First-principles data

formula; space group; expt.; functional; C33 [GPa]; C44 [GPa]
rutile SnO2; P42/mnm; C33 = 449.6 GPa (single crystal), C44 = 103.1 GPa (single crystal, 300 K); DFT (PBE); 376.2; 84.61